Simulation summary

Formula; Symmetry; System; Method; Calculated band gap [eV]; lab value
1T-PdSe2; P-3m1; -; DFT (r2SCAN); 0.00; PdSe2 (layered pentagonal, Pbca): band gap 0.5 eV (optical transmission and reflection)
ZrHf₂Ta₂Co; I4̄m2; -; hybrid DFT (HSE06); 0.00; -
orthorhombic PtSi; Pnma; -; HISS; 0.00; band gap 0 eV (B31, a metal, no gap)
barium metatantalate (BaTa₂O₆); C2/m; (110)-oriented surface, 14.3 Å film; hybrid DFT (HSE06); 5.78; bulk BaTa2O6 (orthorhombic): band gap 4.1 eV
YIrGe; Pnma; (010)-oriented surface, 8.5 Å film; hybrid DFT (HSE06); 0.00; -
gallium tantalate (GaTaO₄); C2/m; (001)-oriented surface, 6.4 Å film; hybrid DFT (HSE06); 5.49; bulk GaTaO4 (P2/c): band gap 4.61 eV (powder, diffuse reflectance)
Sc₂Pt₅Zn; -; film with its surfaces parallel to the (100) planes, about 8 Å thick (on the ordered crystal's own axes), with Ir for the outermost Pt; DFT-PBEsol; 0.00; -
NiAlNO; P4/nmm; (100)-oriented surface, 7.1 Å film; hybrid DFT (HSE06); 0.00; -
NbIr; -; (101) film, about 9 Å thick; HISS; 0.00; -
h-boron nitride; -; 2D form, 1 layer; DFT (LDA); 4.61; BN (hexagonal, P63/mmc): band gap 5.9 eV (monolayer, 298 K, approximate value)
FePt₂; P6₃/mmc; -; HSEsol; 0.00; -
Hf₃Pt₂PdZnIn₂; -; film with its surfaces parallel to the (010) planes, about 13 Å thick ({10-10} on the underlying hexagonal axes); hybrid DFT (HSE06); 0.00; -
KNa2P; Fm-3m; (110) surface, 7.6 Å film; vdW-DF-cx; 0.18; -
ZrPtGe; Pnma; -; DFT-PBEsol; 0.00; -
CdSnCl₆; R3̄; (101̄0)-oriented surface, 9.0 Å film; HSE12; 3.19; -
Pd5Ag2; C2/c; -; r²SCAN-L; 0.00; -
BaPdNiZn; R3m; (11-20) surface, 8.6 Å film; hybrid DFT (HSE06); 0.00; -
barium hexaboride (BaB₆); Pm3̄m; (311)-oriented surface, 5.1 Å film; HSE12s; 0.33; -
CsAuTe; -; film with its surfaces parallel to the (001) planes, about 14 Å thick, with Rb for the outermost Cs; HSE12s; 1.80; -
W₅Mo₄; C2/m; (100)-oriented surface, 14.1 Å film; hybrid DFT (HSE06); 0.00; -
Sn₅As₄P; I4/mmm; (100)-oriented surface, 8.0 Å film; hybrid DFT (HSE06); 0.00; -
ScGa; Cmcm; (100)-oriented surface, 15.8 Å film; DFT-PBEsol; 0.00; -
VPd₅; Cmmm; -; optPBE-vdW; 0.00; -
In₄GaP₃As₂; Imm2; -; HSEsol; 0.87; -